Calculated properties

When a neutral missing selenium atom in a sheet of WSSe (36 atoms per supercell) is calculated with DFT (r2SCAN) (remark: doubtful), the ionization potential (IP) is 5.29 eV. We ran DFT (r2SCAN) on substitutional tin on the mercury site in cubic CsHg$_2$ [Fd$\bar{3}$m] (Sn doping level: 25%) (remark: doubtful) and found that its mean density of states in a window of roughly ±0.4 eV centred on E$_F$ is 0.454 states/eV per atom. We ran PW91 on the (001) surface of rock-salt NbC [Fm-3m] (17.9 Å film) and found that its mean density of states in a window of roughly ±0.2 eV centred on E$_F$ is 0.393 states/eV per atom. When a (11$\bar{2}$0)-oriented surface of trigonal In$_3$P$_2$Sb [P3m1] (8.6 Å thick film) is calculated with DFT-PBE, the conduction band minimum below the vacuum level is 3.88 eV. When an isolated sheet of triclinic MnS$_2$ [P$\bar{1}$] (1L) is calculated with r2SCAN+D3(BJ), the conduction band minimum below the vacuum level is 5.30 eV. We ran BLYP on a neutral N interstitial in Ni3N [P6322] (24-atom cell) and found that its mean density of states in a window of roughly ±0.4 eV centred on E$_F$ is 0.621 states/eV per atom. When a (010)-oriented surface of monoclinic WMo$_2$AlN$_4$ [Cm] (7.7 Å thick film) is calculated with DFT-PBE, the mean density of states in a window of roughly ±0.2 eV centred on E$_F$ is 0.432 states/eV per atom. We ran DFT-PBEsol on a neutral antimony interstitial in trigonal K$_2$Sb$_2$HfS$_6$ [P$\bar{3}$] (33 atoms per supercell) and found that its maximum host-atom displacement Δr$_{max}$ is 0.245 Å. We ran HSEsol on the (11-20) surface of TlBiSeTe [R3m] (4.3 Å film) and found that its conduction band minimum below the vacuum level is 3.41 eV. We ran MACE-MPA-0 (machine-learned potential) on substitutional chlorine on the oxygen site (4-fold site) in monoclinic AgCu$_7$O$_4$ [P2/m] (sublattice concentration 1/8) and found that its substitutional energy is 1.88 eV. When triclinic Al$_5$InAs$_2$P$_4$ [P1] is calculated with revPBE+D3(BJ) (remark: doubtful: it includes the strain energy of another functional's geometry), the Al$_5$InP$_6$–Al$_5$InAs$_6$ mixing energy (Cm endmembers as reference) is 2.273 meV/atom. When a (11$\bar{2}$0)-oriented surface of hexagonal VMoN$_2$ [P$\bar{6}$m2] (4.2 Å thick film) is calculated with optB88-vdW (remark: doubtful: it includes the strain energy of another functional's geometry), the surface energy σ is 2.84 J/m2. We ran DFT (r2SCAN) on substitutional arsenic on the phosphorus site (site 4 of 6) in monoclinic GaAl$_7$P$_8$ [Pm] (sublattice concentration 1/16) and found that its unit cell dimension a is 6.367 Å, its lattice constant b is 7.744 Å, its length of lattice vector c is 6.706 Å, its average of the 4 shortest interatomic distances from the doping site is 2.437 Å and its lattice volume change on a per-atom basis is 0.667 %. When rhombohedral GeS [R3m] is calculated with DFT-PBE, the theoretical bandgap is 0.51 eV. Measurements on GeS (Pnma) find a band gap of 1.59 eV (single crystal, room-temperature absorption). We ran DFT-PBE on the (100) surface of HfTiGe2Si2 [C2] (6.6 Å film) and found that its mean density of states in a window of roughly ±0.2 eV centred on E$_F$ is 0.609 states/eV per atom. When In4AlAs5 [I-4] is calculated with DFT-PBE, the ρ is 5.059 g/cm³, the mean nearest-neighbour (NN) spacing is 2.581 Å, the unit cell dimension a is 9.628 Å, the length of lattice vector c is 6.096 Å and the average nearest-neighbor distance around As (CN = 4) is 2.640 Å.